Calculated properties

According to an optimally tuned hybrid with spin-orbit coupling, rock-salt CsF (Fm-3m) (on the r2SCAN structure) has a theoretical min. direct gap of 10.01 eV. According to r2SCAN+D4, potassium metasilicate (P2$_{1}$/c, No. 14) has a theoretical min. direct gap of 4.59 eV. At the r²SCAN level, the iron germanide Fe$_{2}$Ge$_{3}$ (P$\bar{4}$c2, No. 116) shows a theoretical min. direct gap of 0.57 eV. At the QSGW with the vertex level, the potassium tin sulfide K$_{2}$Sn$_{2}$S$_{5}$ (C2/c, No. 15) (r2SCAN+rVV10 optimized structure) shows a theoretical min. direct gap of 3.18 eV. According to PBE+D3, the barium samarium zinc oxide BaSm$_{2}$ZnO$_{5}$ (Pnma, No. 62) (remark: 4f levels left out) has a theoretical min. direct gap of 3.05 eV. According to HSEsol, Cs$_{2}$ZnGe$_{3}$S$_{8}$ (P2$_{1}$/c, No. 14) (remark: it relaxed far from the starting structure) has a theoretical min. direct gap of 3.31 eV. According to DD-RSH-CAM, CoSb3 (Im-3) (on the r2SCAN structure) has a theoretical min. direct gap of 1.11 eV. As measured, CoSb3 (Im-3) has a band gap of 0.03 eV (skutterudite, ultraviolet photoemission spectroscopy). At the CAM-B3LYP level, anti-ReO3 cuprous nitride (using the r²SCAN-relaxed structure) shows a theoretical min. direct gap of 4.26 eV. In the lab, Cu3N (Pm-3m) shows a smallest direct gap of 2.15 eV (film, direct, activated reactive evaporation).